Calculated properties

[GGA-PBEsol] TiRh3In2 (space group P4/mmm): atomic volume = 15.7 Å3/atom
[r²SCAN+D3(BJ)-ATM] tetragonal GeIn₂N₄Zn (space group I4̄): atomic volume = 13.2 Å3/atom
[GGA-PBEsol] orthorhombic NP₅Rb₂ (space group Fmmm): atomic volume = 30.3 Å3/atom
[r²SCAN] Ge5C3 (space group R3m): atomic volume = 15.4 Å3/atom
[r²SCAN] W3Mo (space group Cmmm): atomic volume = 15.9 Å3/atom
[TM] orthorhombic BaTe₄Tl₂ (space group Cccm): atomic volume = 37.3 Å3/atom
[r²SCAN+rVV10] CsCl-type PdLi (space group Pm-3m): atomic volume = 12.8 Å3/atom; vs experimental value: volume 13.31 Å³/atom (diffraction)
[vdW-DF2] GaAl3As4 (space group Pmm2): atomic volume = 25.1 Å3/atom
[r²SCAN+rVV10] hexagonal AgAlNiZr (space group P6̄m2): atomic volume = 16.3 Å3/atom
[GGA-PBEsol] orthorhombic GaRe₅ (space group Cmmm): atomic volume = 14.5 Å3/atom
[GGA-PBEsol] monoclinic K₂SeSnTe (space group P2₁/m): atomic volume = 38.2 Å3/atom
[r²SCAN] trigonal C₅NbSi₃Ta (space group P3m1), P = 1.5 GPa: atomic volume = 11.8 Å3/atom
[r²SCAN] D022 MoNi₃ (space group I4/mmm): atomic volume = 11.6 Å3/atom; vs experimental value: MoNi3 (Pmmn): volume 11.90 Å³/atom (diffraction)
[HSE] rhombohedral Cu₃Hg₂Ir (space group R3̄m): atomic volume = 15.5 Å3/atom
[MS2] RhIr7 (space group Fm-3m): atomic volume = 13.9 Å3/atom
[HSE12s] orthorhombic NbSiTa₂ (space group Ama2): atomic volume = 16.5 Å3/atom
[r²SCAN+rVV10] Cu5InP (space group P4/mmm): atomic volume = 13.5 Å3/atom
[LDA] tetragonal S₅Sn₄ (space group I4/m), (110)-plane biaxial strain: -1.2%: atomic volume = 23.5 Å3/atom
[r²SCAN+D3(BJ)] monoclinic Te₄TiZr (space group P2/m), under uniaxial strain of -2% in the [001] direction: atomic volume = 28.5 Å3/atom
[revTPSS] ScRhGaAl4 (space group P4/mmm): atomic volume = 16.6 Å3/atom
[HSE] FeRu3Al4 (space group P4/mmm): atomic volume = 13.2 Å3/atom
[LDA] wurtzite-derived Mg₂N₃P: atomic volume = 10.6 Å3/atom; vs experimental value: volume 10.87 Å³/atom (diffraction)
[GGA-PBEsol] tetragonal Al₂InN₄Sc (space group P4̄m2): atomic volume = 12.5 Å3/atom
[OFR2] cubic TaV₃ (space group Fm3̄m): atomic volume = 14.3 Å3/atom
[PET-OMat-S (machine-learned potential)] tetragonal GePd₂ (space group I4/mmm): atomic volume = 16.9 Å3/atom
[GGA-PBEsol] tetragonal AuPtSn₄ (space group P4/mmm): atomic volume = 23.6 Å3/atom
[HISS] triclinic AsCaHg (space group P1̄): atomic volume = 25.7 Å3/atom
[r²SCAN] monoclinic AlGaP₂ (space group P2₁/m): atomic volume = 20.7 Å3/atom
[HSE] orthorhombic C₂Ge₂Pb₃Sn (space group Pmm2): atomic volume = 23.9 Å3/atom
[LDA] orthorhombic LaO₄Sb (space group Cmmm): atomic volume = 14.4 Å3/atom
[MACE-MPA-0 (machine-learned potential)] orthorhombic Ir₅Ta₃ (space group Amm2): atomic volume = 15.5 Å3/atom
[SevenNet-l3i5 (machine-learned potential)] tetragonal Au₄BNi₂Ti₂ (space group I4/mmm): atomic volume = 15.3 Å3/atom